Computed values

ordered In0.5Al0.5Sb0.5As0.5 (#156)
functional: DFT-PBEsol
mean atomic volume: 28.6 Å^3/atom

Sc4Cu3AuGa4 (#6)
functional: DFT (r2SCAN)
mean atomic volume: 16.9 Å^3/atom

LaScRhSi2 (#119)
functional: DFT (r2SCAN)
mean atomic volume: 19.6 Å^3/atom

ordered In0.5Ga0.5S (#15)
functional: PET-OMat-S (machine-learned potential)
mean atomic volume: 26.4 Å^3/atom

Cs2PoI6 (#225)
functional: hybrid DFT (HSE06)
mean atomic volume: 49.0 Å^3/atom
expt.: volume 45.52 Å³/atom (diffraction)

SrGaAlSe4 (#125)
functional: r²SCAN+D3(BJ)-ATM
mean atomic volume: 26.6 Å^3/atom

Sc2FeAl4Ge2 (#139)
functional: PET-MAD-S 1.6 (machine-learned potential)
mean atomic volume: 16.9 Å^3/atom

CoNiGe (Pmc21)
functional: DFT (r2SCAN)
mean atomic volume: 11.3 Å^3/atom

BaMn2Bi2 (#139)
functional: MACE-MPA-0 (machine-learned potential)
remark: not the ground state
mean atomic volume: 28.0 Å^3/atom

Sb2STe2 (#166)
functional: DFT (LDA)
mean atomic volume: 28.0 Å^3/atom

RuNi2Cu (P4/mmm)
functional: DFT (r2SCAN)
mean atomic volume: 11.5 Å^3/atom

TaW5Mo (#42)
functional: MACE-MPA-0 (machine-learned potential)
mean atomic volume: 16.3 Å^3/atom

Rh2Pt4In5Sn3 (#6)
functional: HISS
mean atomic volume: 20.5 Å^3/atom

Hf2CSi (#194)
functional: DFT (r2SCAN)
mean atomic volume: 15.5 Å^3/atom

CoAg2Cu3 (P-3m1)
functional: DFT-PBEsol
mean atomic volume: 13.1 Å^3/atom

Ba5SrS3I6 (#8)
functional: HSE06+D3
mean atomic volume: 42.4 Å^3/atom

In5NP2Sb2 (R3m)
functional: DFT (r2SCAN)
mean atomic volume: 27.1 Å^3/atom

LaGa2Al4 (#65)
functional: DFT-PBEsol
mean atomic volume: 19.0 Å^3/atom

Hf3Ir3Co3Al2In (#44)
functional: DFT-PBEsol
mean atomic volume: 15.0 Å^3/atom

CaLaY2In8 (#160)
functional: MACE-MPA-0 (machine-learned potential)
mean atomic volume: 26.4 Å^3/atom

BeMg3S4 (#121)
functional: DFT (r2SCAN)
mean atomic volume: 20.3 Å^3/atom

Al3In9P2Sb10 (#8)
functional: MACE-MPA-0+D3(BJ) (machine-learned potential)
mean atomic volume: 31.4 Å^3/atom

TiFeIrGa (#216)
functional: DFT-PBEsol
mean atomic volume: 13.0 Å^3/atom

HfAu5Zn4 (#123)
functional: DFT-PBEsol
mean atomic volume: 16.0 Å^3/atom

ordered MgZn2In0.5Ga1.5O6 (#6)
functional: DFT (LDA)
mean atomic volume: 11.3 Å^3/atom

Ruddlesden-Popper Ba2ZrO4 (#139)
functional: SevenNet-l3i5 (machine-learned potential)
mean atomic volume: 17.5 Å^3/atom
expt.: volume 17.16 Å³/atom (diffraction)

ordered Sc5Sn0.5Si0.5Se4 (#83)
functional: DFT-PBEsol
mean atomic volume: 20.2 Å^3/atom

CdSnGe2O6 (C2/c)
functional: SevenNet-l3i5 (machine-learned potential)
mean atomic volume: 14.8 Å^3/atom

TiSnS3Se (Pm)
functional: HSE06+D3
mean atomic volume: 22.4 Å^3/atom

PtNi5Al6 (#65)
functional: DFT (r2SCAN)
mean atomic volume: 12.2 Å^3/atom

NbV2W9 (#71)
functional: DFT-PBEsol
mean atomic volume: 15.4 Å^3/atom

Ti4FeRh (#123)
functional: SevenNet-0 (machine-learned potential)
mean atomic volume: 15.0 Å^3/atom